Simulation summary

Q: What does MS0 give for Hf4WCN4 (I4mm, No. 107)?
A: The ΔE$_{f}$ is -1.20 eV/atom.

Task: estimate the DFT (PBEsol) result for CeIrAl4Ga2 (P4/mmm).
Answer: ΔE$_{f}$ -0.62 eV/atom

Q: What does DD-RSH-CAM give for FeC6Ge2N6 (P-3) (remark: doubtful: the cell's symmetry or starting geometry may have kept it from a lower structure)?
A: The computed VBM–CBM gap is 6.40 eV.

Q: What does DFT (PBEsol) give for the lead cadmium zinc selenide PbCdZn$_{2}$Se$_{4}$ (P3m1)?
A: The direction-averaged hole mass m$_{h}$ (harmonic mean) is 0.626 m_0.

Q: What does hybrid DFT (HSE06) give for HfZr2VN4 (Cm) (-1.5% uniaxial strain along [100])?
A: The density of states N(E) averaged over approximately E$_{F}$ ± 0.4 eV is 0.190 states/eV per atom and the highest spin moment of any atom is 1.857 μ_B.

Q: What does v2-sregTM give for Ta$_{4}$Re intermetallic (I4/m) (at 10 GPa)?
A: The density of states N(E) averaged over approximately E$_{F}$ ± 0.2 eV is 0.763 states/eV per atom.

Q: What does DFT (LDA) give for C3H5N5 (P21/c) (remark: doubtful: it relaxed to a cell whose proportions differ from the given one's by over 8%)?
A: The volume per atom is 7.9 Å^3/atom.
Experimentally, it has a volume of 9.01 Å³/atom (298 K, diffraction).

Q: What does PET-OMat-S (machine-learned potential) give for Ti$_{5}$Mn$_{4}$Co intermetallic (P4/mmm)?
A: The lowest zone-centre optic mode frequency (negative when imaginary) is 58.22 cm-1.

Task: estimate the PBEsol+DMFT result for Co6LiZnGa4 (I4/mmm).
Answer: largest screened d-shell local moment in the paramagnetic phase 0.218 μ_B, largest instantaneous d-electron local moment 1.379 μ_B and quasiparticle mass renormalisation 1.542

Task: estimate the WC result for CaTaNO2 (I4/mcm, No. 140).
Answer: ΔE$_{f}$ -2.47 eV/atom

Q: What does DD-RSH-CAM give for ilmenite CdSnO$_{3}$ (-1% uniaxial strain along [11-20])?
A: The computed VBM–CBM gap is 4.09 eV.
In experiments on unstrained CdSnO3 (ilmenite, R-3), the band gap is 3.07 eV.

Task: estimate the DFT (PBEsol) result for NiPd$_{4}$In intermetallic (Cmmm) (remark: without LO-TO splitting).
Answer: highest phonon wavenumber at q = 0 (without LO–TO splitting) 222 cm-1